Formula; Symmetry; System; Method; Mean atomic volume [Å³ per atom]; measured
2H-tungsten disulfide; No. 194; ε_[1-100] = -1.5%, uniaxial; PET-OMAD-S+D3(BJ) (machine-learned potential); 16.4; unstrained WS2 (P63/mmc): volume 17.68 Å³/atom (diffraction)
ordered Mg0.4Cd0.6Te; No. 166; -; PBEsol; 26.6; -